r2SCAN meta-GGA run on LaPdTl (P-62m, hexagonal) finished: mean atomic volume = 24.6 Å^3/atom [measured: volume 24.02 Å³/atom (diffraction)]